First-principles data

* Cu2HfO3 in Pmmn: r2SCAN+U+rVV10 atomic volume 11.7 A^3/atom
* LaMoO3 in Cmcm: r2SCAN+U atomic volume 13.3 A^3/atom
* MgSiN2 (magnesium silicon nitride) in Pna21: r2SCAN meta-GGA atomic volume 10.7 A^3/atom
* RbTiO(NO3)3 in P21: r2SCAN+rVV10 atomic volume 14.3 A^3/atom
* BeZnSn2As4 in I-4: r2SCAN meta-GGA atomic volume 23.7 A^3/atom
* Ba2MgH2O2 in I4/mmm: HSE06 hybrid DFT atomic volume 16.7 A^3/atom
* CaMn4O5 in I-4: r2SCAN+U atomic volume 13.9 A^3/atom
* Cs2Cd4ZnSnSe8 in C2/c: r2SCAN+rVV10 atomic volume 31.1 A^3/atom
* Ti2O2N in C2/m: r2SCAN meta-GGA atomic volume 10.6 A^3/atom
* FeNi2 in Immm: r2SCAN meta-GGA atomic volume 10.9 A^3/atom
* Zn4Se3S in P-43m: r2SCANh atomic volume 21.9 A^3/atom
* ScMnRh2 in P4/mmm: r2SCAN meta-GGA atomic volume 15.3 A^3/atom
* MoGeSi in P4/nmm: r2SCAN meta-GGA atomic volume 15.0 A^3/atom
* Sr4La5C18 in C2/m: r2SCAN meta-GGA atomic volume 17.7 A^3/atom
* ScBr3 (scandium bromide) in R-3: r2SCAN+rVV10 atomic volume 29.9 A^3/atom
* NdYbHf2Si8C3N11 in P1: r2SCAN meta-GGA atomic volume 11.3 A^3/atom
* BiSnSe3 in R3m: r2SCAN+rVV10 atomic volume 27.4 A^3/atom
* Ge2MoN4 in P63/mmc: r2SCAN meta-GGA atomic volume 11.5 A^3/atom
* NiAs-type magnesium sulfide: r2SCAN+rVV10 atomic volume 17.6 A^3/atom; vs experimental value: MgS (Fm-3m): volume = 17.61 Å³/atom (diffraction)
* TlAuTe in Pbca: r2SCAN meta-GGA atomic volume 31.7 A^3/atom
* Ba2BiAlTe5 in Pnma: r2SCAN meta-GGA atomic volume 37.6 A^3/atom
* Ni2(PO4)F in P21/c: r2SCAN+U atomic volume 10.8 A^3/atom
* Pd2CuZn2Ga in Pmc21: r2SCAN meta-GGA atomic volume 13.7 A^3/atom
* KBa3O2 in Cmcm: r2SCAN meta-GGA atomic volume 46.0 A^3/atom